Simulation summary

orthorhombic cesium nickel cobalt sulfide Cs2Ni2CoS4 in Fmmm, #69 by r2SCAN0 -> largest spin moment on one atom 1.125 μB
triclinic barium lanthanum ruthenium oxide Ba2LaRuO6 in P-1, #2 by vdW-DF-cx (remark: not the ground state) -> largest spin moment on one atom 1.863 μB; vs experiment: ordered moment 1.96 μB (powder, for Ru, neutron diffraction)
rhombohedral lanthanum iridium oxide La6IrO12 in R-3, #148, +2.4% axial strain in the [0001] direction by AM05 -> largest spin moment on one atom 1.523 μB
gupeiite (triiron silicide) by HSE06 (remark: doubtful: the run may have ended in a false, metastable or unconverged electronic or spin state) -> largest spin moment on one atom 2.985 μB; vs experiment: ordered moment 2.15 μB (Cu2MnAl type, for Fe, Fe II site)
double perovskite HoBa2SbO6 by OFR2 (remark: not the ground state) -> largest spin moment on one atom 3.805 μB
GdNbO4 in P2/c by r2SCANh -> largest spin moment on one atom 6.948 μB
tetragonal CrSr2O2Cl2 in I4/mmm, #139, using the Sr2CoO2Cl2 cell parameters by r2SCAN-L -> largest spin moment on one atom 3.524 μB
tetragonal vanadium thallium fluoride VTl2F4 in I4/mmm, #139, biaxially strained by +0.8% in the (001) plane by HISS -> largest spin moment on one atom 2.445 μB, energy relative to the unstrained cell 0.716 meV/atom, mean in-plane stress, positive in tension 0.810 GPa
cubic Sr-Er-Ir compound SrErIr4 in F-43m, #216 by HSE06 -> largest spin moment on one atom 3.033 μB
rhombohedral nickel zirconium oxide NiZrO3 in R-3, #148 by TASK -> largest spin moment on one atom 1.705 μB
FeNbO4 in Pnc2 by PBEsol (remark: not the ground state) -> largest spin moment on one atom 3.847 μB
orthorhombic magnesium nickel oxide MgNiO2 in Pmmm, #47, -1.5% axial strain in the [001] direction by PBEsol+U -> largest spin moment on one atom 1.711 μB
rhombohedral silver erbium telluride AgErTe2 in R-3m, #166 by HISS -> largest spin moment on one atom 3.012 μB
orthorhombic manganese tin sulfide Mn2SnS4 in Cmmm, #65, under +1.5% shear between [010] and [100] by r2SCAN -> largest spin moment on one atom 4.429 μB, energy relative to the unstrained cell 0.550 meV/atom, shear stress 0.586 GPa
rhombohedral rubidium chromium sulfide RbCrS2 in R3m, #160, biaxially strained by +2% in the (10-10) plane by PBEsol -> largest spin moment on one atom 2.856 μB, energy relative to the unstrained cell 6.087 meV/atom, mean in-plane stress, positive in tension 2.288 GPa
CaNi4O8 in R-3m, -1.5% uniaxial strain along [0001] by HSE06 -> largest spin moment on one atom 1.733 μB, energy relative to the unstrained cell 1.116 meV/atom, uniaxial stress, positive in tension -2.013 GPa
orthorhombic magnesium vanadium oxide MgVO3 in Cmcm, #63, -3% axial strain in the [001] direction by HSE06 -> largest spin moment on one atom 0.782 μB, energy relative to the unstrained cell 8.660 meV/atom, uniaxial stress, positive in tension -6.704 GPa
hexagonal molybdenum vanadium telluride MoVTe4 in P-6m2, #187, -4.5% axial strain in the [1-100] direction by rVV10 -> largest spin moment on one atom 1.008 μB, energy relative to the unstrained cell 15.58 meV/atom, uniaxial stress, positive in tension -4.067 GPa
tetragonal cesium lithium manganese telluride CsLiMnTe2 in I-4m2, #119, biaxially strained by +1.6% in the (001) plane by r2SCAN (remark: not the ground state) -> largest spin moment on one atom 4.567 μB, energy relative to the unstrained cell 2.181 meV/atom, mean in-plane stress, positive in tension 0.647 GPa
monoclinic VF2Cl2 in P2/c, #13 by HSE06+D3(BJ) -> largest spin moment on one atom 0.987 μB
orthorhombic manganese selenide in Pmc21, #26, using the MnS cell parameters by HSE06 -> largest spin moment on one atom 4.266 μB
cubic Er-Nb-Al compound ErNbAl4 in F-43m, #216 by B3PW91 -> largest spin moment on one atom 2.885 μB
trigonal MoV3Se2Te6 in P3m1, #156 by LDA -> largest spin moment on one atom 0.540 μB
trigonal CrSeTe in P3m1, #156 by HSE03 -> largest spin moment on one atom 3.115 μB
monoclinic magnesium copper fluoride MgCuF4 in P21/c, #14 by HISS -> largest spin moment on one atom 0.865 μB
cubic silver chromium nickel selenide AgCr4NiSe8 in F-43m, #216 by HSE06 (remark: doubtful) -> largest spin moment on one atom 3.109 μB
orthorhombic BiFe2SbO8 in Immm, #71 by r2SCAN -> largest spin moment on one atom 4.046 μB
2H-VSe2 in P63/mmc by rVV10 -> largest spin moment on one atom 0.938 μB
rhombohedral sodium manganese tin bromide Na2MnSnBr6 in R3, #146 by PBEsol -> largest spin moment on one atom 4.436 μB
CdI2-type vanadium diiodide by r2SCAN+D3(BJ) -> largest spin moment on one atom 2.816 μB
cubic manganese hexafluorotitanate in Fm-3m, #225 by MGGAC -> largest spin moment on one atom 4.651 μB
rhombohedral ruthenium copper bismuth oxide RuCuBi2O6 in R3, #146, at 2 GPa by r2SCAN (remark: not the ground state) -> largest spin moment on one atom 1.398 μB